Computed values

r²SCAN gives Tb16IrP15 [Im-3m] (remark: 4f moments left out) a magnetization M of 0.00 Bohr magnetons per atom.
r²SCAN gives H(i) in MgIn2GeN4 [I-42m] a V(host + one H atom) − V(host) of 9.4 Å³ and a total magnetic moment of the cell with one extra H atom relative to the pristine cell of 0.00 Bohr magnetons.
G0W0 with spin-orbit coupling gives Ba3SiS5 [Pnma] a computed electronic band gap of 4.45 eV.
r2SCAN+rVV10 gives LiNiPO4 [Pnma] an atomic volume of 9.6 Å³ per atom. In the lab, LiNiPO4 (Pnma) shows a volume of 9.81 Å³/atom (diffraction).
r2SCAN+rVV10 gives HfSeI [P42/mmc] a modulus of elasticity in shear of 36 GPa and an elastic modulus (E) of 86 GPa.
r²SCAN gives Gd2S3-type Y2O3 a modulus of elasticity in shear of 74 GPa and an elastic modulus (E) of 193 GPa. In the lab, Y2O3 (Ia-3) shows a shear modulus of 67 GPa and a Young's modulus of 171.5 GPa.
r²SCAN predicts that Nb3Mo13 [Pm-3m] has an atomic volume of 16.0 Å³ per atom.
r²SCAN gives BaSr2SiO5 [I4/mcm] a ΔE_f of -3.22 eV atom⁻¹.
HSE06 gives BiIn3Te3 [Cm] a computed electronic band gap of 0.29 eV.
r²SCAN predicts that Ti2Rh5Al [Pbam] has a modulus of elasticity in shear of 108 GPa and an elastic modulus (E) of 279 GPa.
r2SCAN+rVV10 gives Ca2Ga2S5 [P-3m1] a modulus of elasticity in shear of 23 GPa and an elastic modulus (E) of 60 GPa.
r²SCAN gives ordered SrIn0.5Al1.5 [Cm] a crystallographic density D_x of 3.91 g cm⁻³, a formation energy with respect to competing phases of 9 meV atom⁻¹, a cohesive energy of the solid of 3.17 eV atom⁻¹ and a total DOS at the Fermi energy of 0.20 per eV per atom.
r2SCAN+rVV10 predicts that the (010) surface of SrNb2O4 [Pbcm] has an ionization energy of 2.52 eV.
r2SCAN+rVV10 gives In2GeSiSe6 [P31m] a modulus of elasticity in shear of 18 GPa and an elastic modulus (E) of 46 GPa.
r²SCAN predicts that Ag2Ga [P-62m] has a modulus of elasticity in shear of 29 GPa and an elastic modulus (E) of 80 GPa.
r2SCANh gives SrPb7Zr4Ti4O24 [Fmm2] a magnetization M of 0.00 Bohr magnetons per atom.
r²SCAN predicts that SrGa2O4 [P21] has a modulus of elasticity in shear of 39 GPa and an elastic modulus (E) of 99 GPa.
r2SCAN+rVV10 predicts that Ca3Bi2O7 [Cmc21] has a ΔE_f of -2.22 eV atom⁻¹.
r²SCAN predicts that the (11-1) surface of KVOF4 [P21/c] has an E_surf of 0.15 J m⁻².
r²SCAN predicts that Rh2ZnB [Cmcm] has a modulus of elasticity in shear of 91 GPa and an elastic modulus (E) of 241 GPa.
r2SCAN+rVV10 gives HgAsP [R3m] a crystallographic density D_x of 6.85 g cm⁻³, a formation energy with respect to competing phases of 63 meV atom⁻¹ and a cohesive energy of the solid of 2.39 eV atom⁻¹.
PBEsol predicts that a (001) slab of β-Rh2As has a workfunction of 4.81 eV.
r²SCAN gives ordered Mg0.2Cd0.8Se [I-4] an ε_∞ (r2SCAN) of 5.87.
r²SCAN predicts that La3O3Se [C2/m] has a modulus of elasticity in shear of 27 GPa and an elastic modulus (E) of 70 GPa.